Computed values

When Ta3NbMo2 (P4/mmm) is calculated with r2SCAN+rVV10, the density of states within about 0.2 eV of the Fermi level is 0.936 states/eV per atom.
When LuFe2Si2 (I4/mmm) is calculated with TM, the volume is 14.0 Å³/atom.
We ran rVV10 on V3Te2 (I4/mmm) (remark: without LO-TO splitting) and found that its highest zone-center phonon frequency is 323 cm-1.
When WNb (R3) is calculated with r2SCAN meta-GGA, the phonon-limited resistivity at 300 K is 73.2 μΩ cm.
We ran r2SCAN meta-GGA on Al2PSb (Pmc21) (+1.2% uniaxial deformation along [001]) (remark: without LO-TO splitting) and found that its highest zone-center phonon frequency is 412 cm-1.
When Y2H2SOSe2 (Pm) is calculated with MACE-MPA-0 (machine-learned potential), the formation energy is -1.60 eV/atom.
We ran r2SCAN meta-GGA on VPt2Ag (P4/mmm) and found that its density is 15.09 g/cm³, its mean distance to the nearest neighbour is 2.669 Å, its lattice constant a is 2.775 Å, its lattice constant c is 7.844 Å and its mean distance from the Pt site to its 12 nearest neighbours is 2.777 Å.
When LuAu4Sn (P6/mmm) is calculated with HSEsol (remark: doubtful: the k-mesh, or the interpolation on it, may be too coarse), the density of states within about 0.2 eV of the Fermi level is 0.320 states/eV per atom.
When Sc3Zr (Cmmm) is calculated with BLYP, the density of states within about 0.2 eV of the Fermi level is 1.736 states/eV per atom and the mean Fermi velocity is 2.077 10⁵ m/s.
We ran vdW-DF-cx on rhombohedral molybdenum(IV) sulfide (under 2 GPa) and found that its volume is 16.9 Å³/atom. Experimentally, MoS2 (R3m) at ambient pressure has a volume of 17.73 Å³/atom (diffraction).
We ran HSE06 hybrid DFT on Ga3AlSb2PN (Pm) and found that its volume is 20.9 Å³/atom.
When AgBi2AsS2 (I-4m2) (under 1 GPa) is calculated with DFT-LDA, the lowest optical phonon at the zone centre (negative if imaginary) is 15.89 cm⁻¹.